As1 Cd1 I1 Zn1 (R3m) by PET-MAD-S 1.6 (machine-learned potential) → formation energy per atom -0.37 eV/atom
3R-MoS2 (R3m), sheet, 1 layer by PBE+D3(BJ) → harmonic mean of the directional hole effective masses 0.577 m_e
cubic disilver oxide, (111) surface plane, d_slab = 5.4 Å by r2SCAN meta-GGA → computed lowest direct bandgap 0.895 eV; vs measured: bulk Ag2O (Pn-3m): band gap = 1.2 eV
As1 Bi2 Sb1 Se3 Te3, 2D sheet by SCAN (remark: doubtful) → electron affinity χ 4.84 eV
zinc tin nitride (ZnSnN2) (R3m), (11-20) surface plane, d_slab = 3.4 Å by DFT (PBE) → avg. NN distance r_NN 1.945 Å, slab thickness between the outermost nuclei 1.884 Å, minimum distance between any two atoms 1.922 Å
O8 Ti3 V1 (Pm), Cl_O (site 3 of 8), on 1 of 16 sublattice sites by PBE+U → net spin magnetic moment per cell 3 μ_B, maximum local spin moment 1.798 μ_B
Ni2GeSi (P21/m), (010) surface, 6.8 Å film by DFT (PBE) → avg. NN distance r_NN 2.286 Å, slab thickness between the outermost nuclei 5.295 Å, minimum distance between any two atoms 2.252 Å
full-Heusler Co2FeSi by LAK (remark: doubtful) → density of states N(E) averaged over approximately E_F ± 0.4 eV 0.158 states/eV per atom, spin polarization near E_F 78.77 %
ZrTiO4 (Pmn21), (100) surface, 3.9 Å film by r2SCAN meta-GGA (remark: doubtful: it includes the strain energy of another functional's geometry) → surface energy γ 0.50 J/m²
ordered NbS0.5Se1.5 (P3m1), P_S, on 1 of 4 sublattice sites by PBE+D3(BJ) → density of states N(E) averaged over approximately E_F ± 0.4 eV 0.628 states/eV per atom
L10 NiCu (P4/mmm), Au substituting for Cu, 1 in 16 by DFT (PBE) (remark: doubtful) → density of states N(E) averaged over approximately E_F ± 0.4 eV 1.101 states/eV per atom
Cd3 Co1 S2 Se2 (Amm2) by PET-OMat-S (machine-learned potential) → K_0 51 GPa
Ge1 Se1 Sn1 Te1 (P4mm), (110) surface plane, d_slab = 5.9 Å by DFT (PBE) (remark: doubtful: it includes the strain energy of another functional's geometry) → surface energy γ 0.11 J/m²
O8 Re2 Ta1 V1 (Cmmm), neutral Vac_Re, 24-atom host supercell, chemical potentials taken from the elemental phases by DFT (PBE) → defect formation enthalpy ΔH_f 1.25 eV
Cu2GaAlO4 (P-3m1), neutral O vacancy (next to 3 Al and 1 Cu), 32-atom cell by HSEsol → computed widest DOS gap near the Fermi level E_F 2.417 eV, computed HOMO-LUMO gap 2.417 eV; vs measured: undoped CuAl0.5Ga0.5O2 (alloy, R-3m): band gap = 2.84 eV (optical absorption)
Ta1 W1 (Cmmm), (010) surface plane, d_slab = 4.6 Å by DFT (PBE) → density of states N(E) averaged over approximately E_F ± 0.2 eV 1.298 states/eV per atom